According to TPSS, PtPdSe2S2 (0 0 1) in #14 (11.3 Å thick) has an electron affinity of 4.53 eV. According to MACE-MPA-0 (machine-learned potential), Ag3Al4 in #160 has a VRH shear modulus G of 26.78 GPa, a Hill-averaged Young's modulus of 72.29 GPa, an elastic stiffness c11 of 107.2 GPa, an elastic stiffness c12 of 62.72 GPa, an elastic stiffness c13 of 61.21 GPa and an elastic stiffness c33 of 142.4 GPa. According to LAK, Mg7V in #225 (remark: not the ground state) has a density of states within about 0.4 eV of the Fermi energy of 0.544 states/eV per atom, a near-E_F spin polarization of 9.37 % and a maximum spin magnetic moment on a single atom of 2.743 Bohr magnetons. At the PBE level, a neutral H-site vacancy in Cu2H in #12 (36-atom host supercell, H-rich regime) shows an E_f of -0.29 eV. According to r2SCAN+rVV10, a nanosheet of SiH in #164 (2-layer) has an electron affinity of 2.94 eV. According to PBEsol+D3(BJ), AgTlSe2 (11-20) in #160 (8.7 Å thick) has an electron affinity of 5.10 eV. According to PET-OMAD-S (machine-learned potential), Nb2AsP (0 1 0) in #44 (5.1 Å thick) has a surface formation energy of 2.62 J/m^2. According to PBE+D3(BJ), MgZnSe2 (11-20) in #156 (10.4 Å thick) has an electron affinity of 3.60 eV. At the r2SCANh level, HgZn3S2Se2 in #38 shows a calculated energy gap of 1.90 eV. According to PBEsol, MoFe2B4 (0 0 1) in #71 (18.8 Å thick) has a vacuum work function of 4.68 eV. According to RPBE, the (110) surface of Zr2CN in P4/mmm (7.0 Å film) has a density of states within about 0.2 eV of the Fermi energy of 0.289 states/eV per atom. According to WC, InGaS2 in #31 (remark: doubtful: it includes the strain energy of another functional's geometry) has a ΔE_mix vs. Pnnm InS and Pnnm GaS of 8.509 meV per atom. At the r2SCAN+rVV10 level, a Ni-for-Si substitution in LuRu2Si2 in #139 (sublattice concentration 1/10) shows a density of states within about 0.4 eV of the Fermi energy of 0.550 states/eV per atom. According to PBE, a Bi-for-Sn substitution in tin monophosphide (SnP) in #164 (sublattice concentration 1/18) has a substitution energy of 0.56 eV. According to LDA, Co3Al8 in C2/m has a density of states within about 0.4 eV of the Fermi energy of 0.420 states/eV per atom. According to PW91, PtCuAl4 in #97 has a density of states within about 0.4 eV of the Fermi energy of 0.365 states/eV per atom. At the HSE06 level, the (010) surface of ZrO2 in Pnma (8.0 Å film) shows a calculated energy gap of 5.94 eV. Experiment gives bulk ZrO2 (phase not stated) a band gap of 5.6 eV. According to PBE, CSi3 (11-20) in #156 (5.1 Å thick) has an average nearest-neighbor distance ⟨d_NN⟩ of 1.980 Å, a geometric slab thickness excluding atomic radii of 4.401 Å and a min. internuclear distance of 1.801 Å. According to PBE+D3(BJ), a nanosheet of Bi5SbSeTe8 in #8 (2-layer) has an electron affinity of 4.49 eV. According to PBE+D3(BJ), a neutral Cu interstitial in In3GaSe4 in #156 (32-atom supercell) has a maximum host-atom displacement Δr_max of 0.333 Å. At the PBEsol level, the (11-20) surface of ZrMoP2 in P-6m2 (8.2 Å film) shows a vacuum work function of 3.94 eV. At the PBEsol level, the (10-10) surface of iron palladium (FePd) in #194 (6.9 Å thick) shows a net magnetization of 1.65 Bohr magnetons per atom. At the AM05 level, the (10-10) surface of AlCu in R-3m (5.6 Å film) shows a density of states within about 0.2 eV of the Fermi energy of 0.335 states/eV per atom. At the rVV10 level, a nanosheet of 1T-hafnium disulphide in #164 (1 monolayer) shows a calculated energy gap of 1.34 eV. As measured, HfS2 (P-3m1) has a band gap of 2.06 eV (an indirect gap, at 20 K, by optical transmittance and thermoreflectance, on a single crystal).